DFT results

Formula & Space group & Case & experimental value & Functional & Remark & Result \\
\hline
Hg₂Pb₂SnTe₅ & R3m & - & - & DFT (PBEsol) & - & cell parameter a 4.412 Å; c-axis lattice parameter 53.89 Å; ρ_calc 8.624 g/cm3; mean nearest-neighbour (NN) spacing 3.090 Å \\
HfSSe₃Te₂Zr₂ & Cm & - & - & r2SCAN+D3(BJ) & - & cell parameter a 14.44 Å; b lattice parameter 3.823 Å; c-axis lattice parameter 9.446 Å; ρ_calc 5.936 g/cm3; mean nearest-neighbour (NN) spacing 2.676 Å; angle between the a and c axes of the conventional cell 108.3 degrees \\
3R-S₂W & - & +0.5% uniaxial strain along [1-100] & unstrained S2W (3R, R3m): optical gap = 2.07 eV & M06-2X & - & theoretical energy gap 3.69 eV \\
S₃SeVZr & Pm & +0.75% uniaxial strain along [010] & - & HISS & doubtful: the run may have ended in a false, metastable or unconverged electronic or spin state & largest local magnetic moment (spin contribution) 1.718 Bohr magnetons \\
HfTaAg & P4/nmm & - & - & DFT (PBEsol) & - & formation energy from the elements -0.07 eV/atom \\
Pd4Ag2MgZn & P4/mmm & - & - & optB86b-vdW & - & mean atomic volume 15.3 Å³/atom \\
C₄H₅BrClN₃ & P-1 & - & - & r2SCAN+D3(BJ) & - & formation energy from the elements -0.22 eV/atom \\
FePdMg2N & P4/mmm & - & - & hybrid DFT (HSE06) & - & theoretical energy gap 0.00 eV \\
AlFeRuZr & F-43m & - & - & DFT (PBEsol) & - & magnetic moment per atom 0.16 μ_B/atom \\
Cd₂GeInSr & I4mm & - & - & DFT (PBEsol) & - & D(E) averaged from about 0.2 eV below to about 0.2 eV above EF 0.228 states/eV per atom \\
BiCu₃In₂ & Amm2 & at 2.5 GPa & - & DFT (PBEsol) & - & mean atomic volume 18.3 Å³/atom \\
RhSn4 & P3121 & at 0.5 GPa & RhSn4 (P3121) at ambient pressure: a = 6.774, c = 8.614 Å (single crystal, single-crystal X-ray diffraction) & DFT (r2SCAN) & - & cell parameter a 6.819 Å; c-axis lattice parameter 8.639 Å; ρ_calc 8.272 g/cm3; mean nearest-neighbour (NN) spacing 2.759 Å; shortest bond length from Rh to its first coordination sphere 2.726 Å; maximum distance from Rh to its first-shell neighbors 2.849 Å \\
HgPb₂S₄Sn & C2/m & - & - & DFT (r2SCAN) & doubtful & average electronic part of the relative permittivity 19.12; mean long-wavelength refractive index 4.372 \\
Rb2HfCl4Br2 & C2/m & - & - & r2SCAN0 & - & theoretical energy gap 6.02 eV \\
AgAl₆Co & R3m & - & - & SevenNet-0 (machine-learned potential) & - & formation energy from the elements 0.03 eV/atom \\
HfS₆VZr & R3 & - & - & MGGAC & - & D(E) averaged from about 0.2 eV below to about 0.2 eV above EF 0.571 states/eV per atom; spin polarization near the Fermi level 98.28 %; largest local magnetic moment (spin contribution) 1.286 Bohr magnetons \\
BaLuMn₂O₆ & P4/mmm & - & - & MACE-MPA-0 (machine-learned potential) & - & Hill-averaged shear modulus GH 86.55 GPa; Young's modulus (Voigt–Reuss–Hill average) 220.5 GPa; C11 274.5 GPa; C12 123.3 GPa; C13 97.58 GPa; C33 279.4 GPa \\
C₂H₆Cl₂SO & P2₁ & - & - & PBEsol+D3 & - & theoretical smallest direct gap 2.480 eV \\
BaPRu₂Si & I4mm & -3% uniaxial strain along [001] & - & OFR2 & - & D(E) averaged from about 0.2 eV below to about 0.2 eV above EF 0.399 states/eV per atom; energy relative to the unstrained structure 3.527 meV/atom; tension-positive uniaxial stress -1.911 GPa \\
O₆PSbZn₂ & Cmcm & - & - & PET-OMat-S (machine-learned potential) & - & mean atomic volume 12.8 Å³/atom \\
Ti2PtNiCu2Al2 & P-4m2 & - & - & SevenNet-l3i5 (machine-learned potential) & - & lowest zone-center optical phonon frequency (negative if imaginary) 61.06 cm-1 \\
AlInPSb & P3m1 & - & - & hybrid DFT (HSE06) & - & conduction-band effective mass 0.11 mₑ \\
In₇Te₁₀ & R32 & +1.5% biaxial strain in the (0001) plane & unstrained In7Te10 (R32): volume = 35.52 Å³/atom (diffraction) & DFT (r2SCAN) & - & mean atomic volume 38.9 Å³/atom \\
CoNiV4Se8 & P-1 & - & - & optB88-vdW & - & D(E) averaged from about 0.4 eV below to about 0.4 eV above EF 0.801 states/eV per atom \\
Al₂Ga₂O₈Sn & C2/m & - & - & MACE-MPA-0 (machine-learned potential) & - & bulk elastic modulus 153 GPa \\
MoNi₃ & Pmmn & -2.4% biaxial strain in the (010) plane & - & PET-OMat-S (machine-learned potential) & - & energy relative to the unstrained structure 17.39 meV/atom; average in-plane stress (tensile positive) -9.708 GPa \\
RbLi2AsCl6 & R-3 & - & - & DFT (r2SCAN) & - & theoretical energy gap 3.89 eV \\
Ga₂In₂PSb₃ & P-4m2 & - & - & DFT (r2SCAN) & - & formation energy from the elements -0.24 eV/atom \\
CoCu15 & P-6m2 & - & - & HSE12s & doubtful & magnetic moment per atom 0.13 μ_B/atom \\
Au2Sn3Pb & P42/mcm & - & - & DFT (LDA) & doubtful: it includes the strain energy of another functional's geometry & energy per atom referenced to the Pn-3m atomic arrangement -8.602 meV/atom \\
AlN₂Nb₃ & P6₃/mmc & - & - & DFT (r2SCAN) & - & cell parameter a 3.087 Å; c-axis lattice parameter 19.09 Å; ρ_calc 7.036 g/cm3; mean nearest-neighbour (NN) spacing 2.293 Å; shortest bond length from Nb to its first coordination sphere 2.173 Å; maximum distance from Nb to its first-shell neighbors 2.190 Å \\
As₃Ga₄InP₂ & Imm2 & - & - & PET-MAD-S 1.6 (machine-learned potential) & - & mean atomic volume 22.7 Å³/atom \\